Computed values

formula  symmetry  case  experiment  theory  remark  result
IrS2  Pa-3, no. 205  Ru(Ir) defect, substituted fraction x = 1/8  -  GGA-PBEsol  -  a-axis lattice constant 5.666 angstrom; ⟨dNN⟩ (dopant site, 6-fold coordination) 2.321 angstrom; volumetric strain based on volume per atom -0.682 %
Pt2GeSi  P21/m  -  -  GGA-PBEsol  -  a-axis lattice constant 5.656 angstrom; unit cell dimension b 3.643 angstrom; unit-cell parameter c 6.041 angstrom; mass per unit volume 13.10 g/cm³; average nearest-neighbor distance 2.441 angstrom; β (conventional cell) 90.28 degrees
InGa2Al3P6  Cm, no. 8  Zn(Ga) defect, substituted fraction x = 1/6  -  GGA-PBEsol  -  a-axis lattice constant 6.773 angstrom; unit cell dimension b 11.69 angstrom; unit-cell parameter c 6.775 angstrom; ⟨dNN⟩ (dopant site, 4-fold coordination) 2.342 angstrom; volumetric strain based on volume per atom -0.216 %
YCuAs2  P4/nmm, no. 129  -  a = 3.888, c = 9.881 Å (293 K, diffraction)  GGA-PBE  -  a-axis lattice constant 3.916 angstrom; unit-cell parameter c 9.885 angstrom
L12-ordered Fe3Pt  -  -  a = 3.727 Å  GGA-PBE  -  a-axis lattice constant 3.737 angstrom; mass per unit volume 11.54 g/cm³; average nearest-neighbor distance 2.642 angstrom; shortest interatomic distance d_min 2.642 angstrom
Mo2SSe3  P3m1  I substituting for Se (site 3 of 3), 1 in 12  -  PBE+D3(BJ)  -  a-axis lattice constant 3.250 angstrom; unit-cell parameter c 12.69 angstrom; ⟨dNN⟩ (dopant site, 3-fold coordination) 2.744 angstrom; volumetric strain based on volume per atom 1.411 %
Au2ZnSiO4  P-3m1, no. 164  -  -  GGA-PBE  -  a-axis lattice constant 2.835 angstrom; unit-cell parameter c 16.60 angstrom
VCrCSi  R3m, no. 160  -  -  r2SCAN meta-GGA  -  a-axis lattice constant 2.920 angstrom; unit-cell parameter c 18.60 angstrom
CoNiIn2  P4/mmm, no. 123  Al(Ni) defect, 12.5% Al doping  -  DFT-LDA  -  a-axis lattice constant 3.070 angstrom; unit-cell parameter c 6.177 angstrom; ⟨dNN⟩ (dopant site, 8-fold coordination) 2.767 angstrom; volumetric strain based on volume per atom 1.855 %
LiBeAs  P4/nmm, no. 129  -  a = 3.749, c = 6.219 Å (ZrSiS type, single crystal, X-ray diffraction)  GGA-PBE  -  a-axis lattice constant 3.755 angstrom; unit-cell parameter c 6.214 angstrom
B2 RuAl  -  -  a = 2.992 Å (quoted from Fleischer et al.), density 7.95 g/cm³ (B2)  GGA-PBEsol  -  a-axis lattice constant 2.980 angstrom; mass per unit volume 8.038 g/cm³; average nearest-neighbor distance 2.580 angstrom; shortest interatomic distance d_min 2.580 angstrom
rutile SnO2  P42/mnm, no. 136  -  a = 4.74 Å, density 6.99 g/cm³  GGA-PBEsol  -  a-axis lattice constant 4.762 angstrom; unit-cell parameter c 3.206 angstrom; mass per unit volume 6.885 g/cm³; average nearest-neighbor distance 2.062 angstrom; mean Sn–neighbor distance (6 nearest neighbors) 2.065 angstrom
ordered CdS0.5Se0.5  R-3m, no. 166  As(S) defect, 12.5% As doping  -  GGA-PBE  doubtful: the cells may differ in a second way, such as a distortion that only some of them made, so their differences needn't come from the stated change  a-axis lattice constant 3.981 angstrom; unit-cell parameter c 39.56 angstrom; ⟨dNN⟩ (dopant site, 6-fold coordination) 2.799 angstrom; volumetric strain based on volume per atom 1.783 %
LaYNb2O8  C2  -  -  GGA-PBEsol  -  a-axis lattice constant 7.112 angstrom; unit cell dimension b 11.15 angstrom; unit-cell parameter c 5.107 angstrom; mass per unit volume 5.854 g/cm³; average nearest-neighbor distance 1.963 angstrom; β (conventional cell) 130.6 degrees
Mg3F2Br4  I4/mmm, no. 139  S(Br) defect, substituted fraction x = 1/16  -  GGA-PBEsol  -  a-axis lattice constant 7.699 angstrom; unit-cell parameter c 7.526 angstrom; ⟨dNN⟩ (dopant site, 3-fold coordination) 2.574 angstrom; volumetric strain based on volume per atom -0.867 %
SiO2  C2221, no. 20  -  a = 5.034, b = 8.755, c = 8.212 Å (diffraction, on the paper's own axes), density 2.26 g/cm³ (α-tridymite, natural mineral)  r2SCAN meta-GGA  -  a-axis lattice constant 4.942 angstrom; unit cell dimension b 8.843 angstrom; unit-cell parameter c 8.208 angstrom; mass per unit volume 2.225 g/cm³; average nearest-neighbor distance 1.607 angstrom; shortest interatomic distance d_min 1.602 angstrom
MgTiB4  P6/mmm, no. 191  C(B) defect, 6.25% C doping  -  DFT-LDA  -  a-axis lattice constant 2.982 angstrom; unit-cell parameter c 6.744 angstrom; ⟨dNN⟩ (dopant site, 3-fold coordination) 1.678 angstrom; volumetric strain based on volume per atom -1.179 %
iseite (Mn2Mo3O8)  -  Cu(Mn) defect (3-fold site), substituted fraction x = 1/4  -  GGA-PBEsol  not the ground state; doubtful: this method may have relaxed the cell to another structure than the given one  a-axis lattice constant 5.743 angstrom; unit-cell parameter c 10.55 angstrom; ⟨dNN⟩ (dopant site, 3-fold coordination) 2.012 angstrom
Mn2SbPSe6  R3, no. 146  -  -  rVV10  -  a-axis lattice constant 6.559 angstrom; unit-cell parameter c 19.55 angstrom; mass per unit volume 5.036 g/cm³; average nearest-neighbor distance 2.464 angstrom; average interlayer distance d 6.517 angstrom
Pb7S2Te5  C2/m  -  -  GGA-PBEsol  -  a-axis lattice constant 7.699 angstrom; unit cell dimension b 4.445 angstrom; unit-cell parameter c 25.50 angstrom
IrRh5  -  thin film exposing the (100) face, slab thickness ca. 13 Å, Miller indices {111} referred to the underlying cubic lattice  -  GGA-PBE  -  a-axis lattice constant 2.712 angstrom; unit cell dimension b 4.698 angstrom; average nearest-neighbor distance 2.679 angstrom; distance between the outermost atomic planes 10.99 angstrom
InAs  R-3m  Sn substituting for In, under +0.8% of biaxial strain in the (111) plane, 6.25% Sn  -  GGA-PBEsol  -  a-axis lattice constant 4.030 angstrom; unit-cell parameter c 9.710 angstrom; ⟨dNN⟩ (dopant site, 6-fold coordination) 2.836 angstrom; volumetric strain based on volume per atom 0.036 %
Heusler NbRu2Al  -  Ta(Nb) defect, substituted fraction x = 1/8  -  r2SCAN meta-GGA  -  a-axis lattice constant 6.155 angstrom; ⟨dNN⟩ (dopant site, 8-fold coordination) 2.663 angstrom; volumetric strain based on volume per atom -0.019 %
orthorhombic Mo2C  -  -  a = 4.731 Å (powder XRD, on the paper's own axes), density 9.18 g/cm³ (β, orthorhombic)  GGA-PBE  -  a-axis lattice constant 4.746 angstrom; unit cell dimension b 6.054 angstrom; unit-cell parameter c 5.215 angstrom; mass per unit volume 9.039 g/cm³; average nearest-neighbor distance 2.099 angstrom; shortest interatomic distance d_min 2.099 angstrom
rutile (TiO2)  -  In(Ti) defect, +1.2% biaxial strain in the (001) plane, 1/8 doping  -  GGA-PBEsol  -  a-axis lattice constant 4.649 angstrom; unit-cell parameter c 2.982 angstrom; ⟨dNN⟩ (dopant site, 6-fold coordination) 2.130 angstrom; volumetric strain based on volume per atom 2.091 %
Co2P  Pnma, no. 62  -  a = 5.646, b = 3.513, c = 6.608 Å (diffraction, on the paper's own axes), density 7.55 g/cm³ (X-ray)  GGA-PBEsol  -  a-axis lattice constant 5.411 angstrom; unit cell dimension b 3.469 angstrom; unit-cell parameter c 6.532 angstrom; mass per unit volume 8.064 g/cm³; average nearest-neighbor distance 2.164 angstrom; mean P–neighbor distance (9 nearest neighbors) 2.288 angstrom
ordered Ga0.4Al0.6P  Cm, no. 8  Si(Ga) defect, substituted fraction x = 1/6  -  GGA-PBEsol  -  a-axis lattice constant 6.693 angstrom; unit cell dimension b 19.16 angstrom; unit-cell parameter c 3.857 angstrom; ⟨dNN⟩ (dopant site, 4-fold coordination) 2.278 angstrom; volumetric strain based on volume per atom -1.055 %
GaAlPSb  R3m, no. 160  Ge(P) defect, substituted fraction x = 1/7  -  GGA-PBEsol  -  a-axis lattice constant 4.077 angstrom; unit-cell parameter c 20.48 angstrom; ⟨dNN⟩ (dopant site, 4-fold coordination) 2.459 angstrom; volumetric strain based on volume per atom 0.350 %
Au3TaS2Te2  Cmm2, no. 35  Bi(S) defect, ε_biaxial = -0.8%, strain plane (010) in the ordered-cell basis, Bi doping level 12.5%  -  DFT-LDA  -  a-axis lattice constant 8.106 angstrom; unit cell dimension b 8.772 angstrom; unit-cell parameter c 5.881 angstrom; ⟨dNN⟩ (dopant site, 4-fold coordination) 2.770 angstrom; volumetric strain based on volume per atom 0.260 %
ordered Ge0.375Si0.625  R3m, no. 160  -  -  GGA-PBEsol  -  a-axis lattice constant 3.911 angstrom; unit-cell parameter c 38.25 angstrom
HfZrTi2O8  Pm  In substituting for Ti (site 2 of 2), 1 in 4  -  GGA-PBEsol  -  a-axis lattice constant 6.349 angstrom; unit cell dimension b 3.920 angstrom; unit-cell parameter c 9.316 angstrom; ⟨dNN⟩ (dopant site, 5-fold coordination) 2.106 angstrom; volumetric strain based on volume per atom 3.980 %
Ca3GeO  Imma, no. 74  -  a = 6.69, b = 9.45, c = 6.69 Å (powder X-ray diffraction, on the paper's own axes)  GGA-PBEsol  -  a-axis lattice constant 6.600 angstrom; unit cell dimension b 9.334 angstrom; unit-cell parameter c 6.623 angstrom; mass per unit volume 3.400 g/cm³; average nearest-neighbor distance 2.489 angstrom; mean O–neighbor distance (6 nearest neighbors) 2.345 angstrom